r2SCAN gives V2AlC MAX phase (+4.5% uniaxial strain along [1-100]) an average volume per atom of 12 A^3/atom.

r2SCAN predicts that SnGe3O8 in Immm has an average volume per atom of 10 A^3/atom.

PBEsol gives Ba3SrIn4N4 in I4mm an average volume per atom of 22 A^3/atom.

HSE06 gives BeCd3Te4 in I-42m an average volume per atom of 32 A^3/atom.

r2SCAN gives γ-TaNO (-2.4% biaxial strain in the (001) plane) an average volume per atom of 13 A^3/atom. In the lab, unstrained TaNO (C2/m) shows a volume of 13.51 Å³/atom (diffraction).

HSE06 predicts that Ta3Mo3Pt2 in R32 has an average volume per atom of 16 A^3/atom.

PET-OMat-S (machine-learned potential) gives cubic ZnO2 (+3% biaxial strain in the (001) plane) an average volume per atom of 10 A^3/atom.

HSE06 gives SnPd2Cu in Fm-3m an average volume per atom of 15 A^3/atom.

HSE03+SOC gives NbZr5N6 in P4/mmm an average volume per atom of 12 A^3/atom.

rev-vdW-DF2 predicts that cooperite (PtS) (-1% uniaxial strain along [100]) has an average volume per atom of 19 A^3/atom. In experiments on unstrained PtS (P42/mmc), the volume is 18.36 Å³/atom (diffraction).

LDA predicts that SnPb5Te6 in P-31m has an average volume per atom of 32 A^3/atom.

r2SCAN+D4 gives Al5P2AsN2 in I-4m2 (at 3 GPa) an average volume per atom of 16 A^3/atom.

r2SCAN predicts that ZrPd2Au in I4/mmm (at 10 GPa) has an average volume per atom of 16 A^3/atom.

PET-OMAD-S+D3(BJ) (machine-learned potential) gives S in C2221 (-1.5% biaxial strain in the (001) plane) an average volume per atom of 21 A^3/atom. Measurements on unstrained S (Fddd) find a volume of 25.52 Å³/atom (diffraction).

r2SCAN gives YTiIrZn in F-43m an average volume per atom of 18 A^3/atom.

PET-OMat-S (machine-learned potential) gives La2PtGe in Amm2 an average volume per atom of 27 A^3/atom.

PBEsol gives MgZnCd2STe3 in Pm an average volume per atom of 30 A^3/atom.

PBEsol predicts that In2AlP2Sb in P3m1 has an average volume per atom of 26 A^3/atom.

HSE03 gives RhCd in P213 an average volume per atom of 17 A^3/atom.

r2SCAN+rVV10 predicts that 2H-MoTe2 (-0.5% uniaxial strain along [11-20]) has an average volume per atom of 26 A^3/atom. In the lab, unstrained MoTe2 (P63/mmc) shows a volume of 24.96 Å³/atom (diffraction).

r2SCAN predicts that Al2BP2As in P3m1 (-1% biaxial strain in the (10-10) plane) has an average volume per atom of 18 A^3/atom.

optB88-vdW predicts that SnPb2SSe2 in P-3m1 has an average volume per atom of 29 A^3/atom.

PBEsol gives zinc-blende CdSe in F-43m an average volume per atom of 28 A^3/atom. When CdSe (P63mc) is measured, the volume is 28.05 Å³/atom (diffraction).

PBEsol predicts that Na2PbOTe in P4/mmm has an average volume per atom of 22 A^3/atom.